Simulation summary

Formula & Symmetry & lab value & Theory & Bulk resistivity at room temperature [micro-ohm cm] \\
\hline
KCu4Se3 (potassium copper selenide) & P4/mmm, no. 123 & resistivity = 180 μΩ cm (single crystal, 300 K, dc four-probe) & DFT-r2SCAN & 81.5 \\
ordered Mg0.5Zn0.5Ga & P4/mmm, no. 123 & - & DFT-r2SCAN & 7.2 \\
Ni3RhSi4 (nickel rhodium silicide) & Pm, no. 6 & - & DFT-r2SCAN & 37.5 \\
La5AlTe4 (lanthanum aluminum telluride) & I4/m, no. 87 & - & DFT-r2SCAN & 39.7 \\
Ti2Ge (titanium germanide) & P-62m, no. 189 & - & DFT-r2SCAN & 36.0 \\
Y5ZnTe4 (yttrium zinc telluride) & I4/m, no. 87 & - & DFT-r2SCAN & 53.8 \\
ScTi2N3 & C2/m & - & DFT-PBEsol & 19.0 \\
Er3InN (erbium indium nitride) & Pm-3m, no. 221 & - & DFT-r2SCAN & 23.7 \\
SrAg2In3 & C2/m & - & DFT-r2SCAN & 26.5 \\
YZr3N4 (yttrium zirconium nitride) & Pm-3m, no. 221 & - & DFT-PBEsol & 13.3 \\
intermetallic LiRuIn2 & Fm-3m, no. 225 & - & DFT-r2SCAN & 11.4 \\
YHf2N3 & P-3m1 & - & DFT-PBEsol & 12.6 \\
Sc4As3Se & Cmmm, no. 65 & - & DFT-r2SCAN & 16.5 \\
La2Rh4Ga3 & Cmce & - & DFT-r2SCAN & 66.8 \\
α-tungsten carbide & - & resistivity = 19.2 μΩ cm (printed as conductivity) & DFT-r2SCAN & 12.8 \\
ordered Mg1.5Hg0.5Au & P4/mmm, no. 123 & - & DFT-r2SCAN & 7.2 \\
La4GaTe3 & P2/c & - & DFT-r2SCAN & 48.8 \\
Bi4Sb3Te & Pm, no. 6 & - & DFT-PBEsol & 27.4 \\
cementite-type Pd3P & - & - & DFT-PBEsol & 35.7 \\
CaGaGe (calcium gallium germanide) & P63/mmc, no. 194 & - & DFT-PBEsol & 61.5 \\
intermetallic Y2Pd2Al & Immm, no. 71 & - & DFT-r2SCAN & 28.3 \\
intermetallic Ba3Hg4Pb7 & C2/m, no. 12 & - & DFT-r2SCAN & 161.1 \\
CaNiGe2 (calcium nickel germanide) & Cmcm, no. 63 & - & DFT-r2SCAN & 21.9 \\
La3BiSe2 (lanthanum bismuth selenide) & P-3m1, no. 164 & - & DFT-r2SCAN & 46.8 \\
Nb6InC4 (niobium indium carbide) & Cmcm, no. 63 & - & DFT-r2SCAN & 54.2 \\
NiPdGe (nickel palladium germanide) & P4/nmm, no. 129 & - & DFT-r2SCAN & 11.6 \\
Hf3C2N & Immm, no. 71 & - & DFT-r2SCAN & 11.2 \\
Hf6CN5 & C2/m, no. 12 & - & DFT-r2SCAN & 16.6 \\
CaPtAl & Pnma & - & DFT-r2SCAN & 22.5 \\
rock-salt tantalum carbide & Fm-3m, no. 225 & resistivity = 30 μΩ cm (NaCl type) & DFT-PBEsol & 14.8 \\
anti-CdI2-type dititanium oxide & - & - & DFT-r2SCAN & 19.5 \\
Hf2TiC3 & P-3m1 & - & DFT-r2SCAN & 14.0 \\